| formula | symmetry | method | remark | result | expt. |
|---|---|---|---|---|---|
| olivine-type CaCoGeO4 | - | r2SCAN+U | the magnetic order is undecided | max. atomic moment 2.64 μB; magnetic polarization J 0.39 T; magnetic energy difference ΔE = E_other − E_FM (lowest-energy other order) 0.0 meV per magnetic atom | - |
| TaMn3 | Fm-3m | r2SCAN | - | max. atomic moment 3.83 μB; magnetic polarization J 0.23 T; unsigned degree of spin polarisation at E_F 3 %; magnetic energy difference ΔE = E_other − E_FM (lowest-energy other order) -61 meV per magnetic atom | - |
| Tm2MgC | R-3m | r2SCAN | 4f moments left out; the magnetic order is undecided | max. atomic moment 0.06 μB; magnetic polarization J 0.08 T; unsigned degree of spin polarisation at E_F 0.00 % | - |
| MnPa4O10 | I4/m | r2SCAN+U | the magnetic order is undecided | max. atomic moment 4.45 μB; magnetic polarization J 0.18 T; unsigned degree of spin polarisation at E_F 99 %; magnetic energy difference ΔE = E_other − E_FM (lowest-energy other order) -7 meV per magnetic atom | - |
| Rb2VO3 | Cmcm | r2SCAN+U | the magnetic order is undecided | max. atomic moment 0.75 μB; magnetic polarization J 0.11 T; magnetic energy difference ΔE = E_other − E_FM (lowest-energy other order) 0.0 meV per magnetic atom | - |
| orthorhombic LuMnO3 | - | r2SCAN+U | - | max. atomic moment 3.34 μB; magnetic polarization J 0.85 T; magnetic energy difference ΔE = E_other − E_FM (lowest-energy other order) 4.4 meV per magnetic atom | ordered moment 3.37 μB (for Mn, 8 K, neutron powder diffraction) |